Simulation summary

| crystal | symmetry | system | method | remark | ρ(300 K) [μΩ-cm] | observed |
|---|---|---|---|---|---|---|
| AgAl | #194 | - | DFT-r2SCAN | - | 9.7 | - |
| Pd₂GeSi | #25 | - | DFT-PBEsol | - | 12.2 | - |
| omega-phase Ti | - | (0001) biaxial strain, ε = -0.5% | DFT-PBEsol | - | 47.3 | unstrained Ti (P63/mmc): resistivity = 40 μΩ cm (bulk value) |
| YCu | #221 | - | DFT-r2SCAN | - | 18.6 | - |
| CaF2-type CoSi₂ | - | - | DFT-r2SCAN | - | 8.9 | resistivity = 15 μΩ cm (single crystal, 298 K, high residual resistivity from defects) |
| VN | #189 | - | DFT-r2SCAN | - | 20.1 | VN (fcc, Fm-3m): resistivity = 85 μΩ cm |
| Al | #225 | - | DFT-r2SCAN | - | 2.1 | resistivity = 2.6 μΩ cm (fcc, 273 K) |
| LuAuGe | #186 | (0001) biaxial strain, ε = +1.5% | DFT-PBEsol | doubtful | 57.9 | unstrained LuAuGe (P63mc): resistivity = 90 μΩ cm (polycrystal, 300 K) |
| HfTaC2 | P4/mmm | 1 + 1 superlattice | DFT-PBEsol | doubtful | 14.9 | - |
| B2 RuAl | - | - | DFT-PBEsol | - | 6.7 | resistivity = 14.3 μΩ cm (polycrystal, 300 K, van der Pauw) |
| anti-CdI2-type Ta₂C | - | (0001) biaxial strain, ε = -2.4% | DFT-r2SCAN | - | 13.7 | unstrained Ta2C (P-3m1): resistivity = 49 μΩ cm (293 K) |
| C15 LuAl₂ | - | - | DFT-r2SCAN | - | 21.4 | - |
| CsCl-type MgLa | - | uniaxially strained by -1% along [001] | DFT-PBEsol | - | 41.0 | - |
| Ta2Si | I4/mcm | +2% biaxial strain in the (110) plane | DFT-PBEsol | - | 41.8 | unstrained Ta2Si (C16, I4/mcm): resistivity = 124 μΩ cm |
| CoAgAl2 | Fm-3m | - | DFT-PBEsol | - | 14.3 | - |
| FeSi-type PtAl | - | - | DFT-PBEsol | - | 24.7 | resistivity = 51 μΩ cm (cubic chiral B20 (FeSi type), single crystal, 300 K, electrical transport) |